Nb2MnCo3 [P63/mmc] by r2SCAN → V/N 13.2 A^3/atom
monoclinic Sr2SiS4 [P2_1/m, No. 11], (10-1) surface by r2SCAN → ionisation energy 4.74 eV
trigonal Sn3Te2S [P-3m1, No. 164] by r2SCAN+rVV10 → net magnetic moment μ 0.00 μ_B/atom
CaMnSe2 [R-3m] by the RPA on the spins' coupling (on r2SCAN+U's orbitals) (remark: too small to rank the orders) → E_AFM − E_FM (RPA) 1 meV per magnetic atom
trigonal RbAl(SO4)2 (rubidium aluminium sulfate) [P-3, No. 147] by r2SCAN → shear modulus 32 GPa, tensile modulus 72 GPa
Li2TiN2 [P-3m1] by r2SCAN → net magnetic moment μ 0.00 μ_B/atom
NiAs-type scandium monotelluride [P6_3/mmc, No. 194] by r2SCAN+D4 → calculated density 5.65 g cm⁻³, decomposition energy (negative if stable) -15 meV per atom, N(E_F) 0.68 per eV per atom; vs measured: density 5.65 g/cm³ (hexagonal, 298 K)
PtO [P42/mmc], (211) surface by r2SCAN+rVV10 → WF 5.95 eV
hexagonal LiNbO2 (lithium niobite) [P6_3/mmc, No. 194] by AFQMC on the volume (with the RPA's size correction and r2SCAN's curve) → B_AFQMC 155.4 GPa, AFQMC equilibrium volume 9.51 A^3/atom; vs measured: volume 9.66 Å³/atom (diffraction)
cubic NaRh2O4 [Fd-3m, No. 227] by r2SCAN → V/N 12.1 A^3/atom; vs measured: NaRh2O4 (Pnma): volume 10.51 Å³/atom (diffraction)
monoclinic LiBaBO3 [P2_1/c, No. 14] by r2SCAN → computed band gap E_g 5.05 eV
ScTiO [P4/nmm] by r2SCAN → V/N 13.3 A^3/atom
monoclinic NdMg2FeO6 [Pc, No. 7] by r2SCAN+U → incompressibility 144 GPa
rhombohedral MgNiGe2O6 [R3, No. 146] by r2SCAN+U → computed band gap E_g 4.08 eV
anti-La2O3-type magnesium nitride by AFQMC on cohesion (against r2SCAN) → AFQMC correction to the cohesive energy -0.06 eV per atom
Li2MgSnSe4 [I-4] by r2SCAN → net magnetic moment μ 0.00 μ_B/atom